{"compound": "GaVI2Br", "space_group": "Cmcm", "method": "r²SCAN+rVV10", "volume per atom [Å3/atom]": 33}
{"compound": "Zn2CaN2", "space_group": "#164", "method": "HSE06", "calculated E_gap [eV]": 1.9, "experiment": "band gap 1.8 eV (trigonal P-3m1, powder, 300 K, diffuse reflectance)"}
{"compound": "PdY2Se", "space_group": "#63", "method": "r²SCAN", "calculated E_gap [eV]": 0.0}
{"compound": "NaFe2SbO12S2", "space_group": "#2", "method": "r²SCAN+rVV10", "calculated density [g cm⁻³]": 3.62, "formation energy with respect to competing phases [meV atom⁻¹]": 116, "cohesive energy of the solid [eV per atom]": 4.58}
{"compound": "Zn5SbO7F", "space_group": "#8", "method": "a hybrid's calculation of manganese's light (HSE06 ΔSCF on r²SCAN+U's structure, scaled to measurement)", "emission energy E_em of Mn²⁺ [eV]": 2.47}
{"compound": "Sc3Hf2TiC4", "space_group": "P-3m1", "method": "r²SCAN", "formation energy [eV per atom]": -0.8}
{"compound": "Nd5NSe4", "space_group": "C2/m", "system": "(11-1) surface", "method": "r²SCAN", "surface energy σ [J m-2]": 0.7}
{"compound": "Cu2MgSi2", "space_group": "#139", "method": "r²SCAN", "modulus of rigidity [GPa]": 30.1, "Young modulus [GPa]": 82.7}
{"compound": "W2Ti3O12", "space_group": "#12", "method": "r²SCAN+U", "net magnetization [Bohr magnetons per atom]": 0.0}
{"compound": "MgIn2Se4", "space_group": "Fd-3m", "system": "(311) surface", "method": "r²SCAN+rVV10", "surface energy σ [J m-2]": 0.6}
{"compound": "LiAsTeO6", "space_group": "P-421m", "method": "r²SCAN+rVV10", "volume per atom [Å3/atom]": 10}
{"compound": "AlGaNa2S4", "space_group": "#121", "method": "HSE06", "calculated E_gap [eV]": 4.0}
{"compound": "Y2Se2S", "space_group": "#62", "method": "r²SCAN+rVV10", "volume per atom [Å3/atom]": 23}
{"compound": "CrIn2FeO6", "space_group": "#146", "system": "ion: Cu, by: interstitial, directions: 1", "method": "HSE06 (on a learned potential's structures, which DFT didn't relax again where its forces were small, with any size correction from that potential's own relaxations, and in HSE06's lattice)", "HSE06 migration barrier of interstitial Cu along the lowest-energy path [eV]": 2.24}
{"compound": "K15BaO(CN2)7(OH)", "space_group": "#8", "method": "r²SCAN+rVV10", "self-trapped hole (STH) binding energy [eV]": 0.74, "self-trapped hole level depth [eV]": 1.52}
{"compound": "BaKSiTe3(001) surface", "space_group": "#12", "method": "r²SCAN", "ionisation energy [eV]": 3.5}